Calculations on nitrate of potash phase IV (under biaxial strain of +1% in the (001) plane) with LDA yield a lattice constant a of 5.939 Å, a lattice constant b of 5.315 Å, a lattice constant c of 8.838 Å, a density of 2.407 g/cm³, a mean distance to the nearest neighbour of 1.541 Å and a shortest distance from O to its first shell of neighbours of 1.251 Å. In the lab, KNO3 (Pnma) shows a = 6.431 Å (on the paper's own axes). In the lab, unstrained KNO3 (orthorhombic, Pnma) shows a density of 2.11 g/cm³ (298 K).
With HSE06@PBE, we obtain for GeSi7 (space group Amm2) (at 3 GPa) a calculated smallest direct gap of 1.152 eV.
With AM05, we obtain for RuNb3O8 (space group R-3, #148) (remark: doubtful: the average over energy may be far from the value at the Fermi level itself, and can even change the other way) a density of states within about 0.4 eV of the Fermi level of 0.595 states/eV per atom.
Calculations on ordered Sn0.5Si0.5C (space group P-4m2, #115) (under biaxial strain of +3% in the (110) plane) with PBEsol yield a lattice constant a of 3.313 Å, a lattice constant c of 4.861 Å, a density of 5.326 g/cm³, a mean distance to the nearest neighbour of 2.005 Å, a shortest distance from Si to its first shell of neighbours of 1.949 Å and a longest distance from Si to its first shell of neighbours of 1.949 Å.
Calculations on Ba2TiSnO6 (space group P4/mmm, #123) with r2SCAN yield a calculated band gap of 2.97 eV.
With MACE-MPA-0 (machine-learned potential), we obtain for Ta5VN3 (space group Cm) a shear modulus (Hill average) of 109.5 GPa, a Young's modulus (Hill average) of 292.2 GPa, a Poisson's ratio (Hill average) of 0.335, a longitudinal speed of sound in a polycrystal of 5.604 km/s, a transverse speed of sound in a polycrystal of 2.794 km/s and an elastic Debye temperature of 395.7 K.
Calculations on Pb2TeS (space group P4/mmm) (+5.4% shear strain between [110] and [001]) with PBE (remark: without LO-TO splitting) yield a highest zone-center phonon of 89 cm⁻¹.
Calculations on Te2MoO9 (space group P-3m1) with SCAN yield a calculated band gap of 0.81 eV.
With PBE, we obtain for TaRh2CuAl8 (space group Cmmm, #65) a volume of 18.1 Å³ per atom.
Calculations on CoAg2Cu (space group P-6m2, #187) with PBE yield a volume of 14.8 Å³ per atom.
With TPSS, we obtain for Mg5Zn2O7 (space group C2/m, #12) (under biaxial strain of +3% in the (100) plane) an electron effective mass of 0.27 electron masses.
With RPBE, we obtain for NiAs-type titanium monosulphide a density of states within about 0.2 eV of the Fermi level of 0.571 states/eV per atom.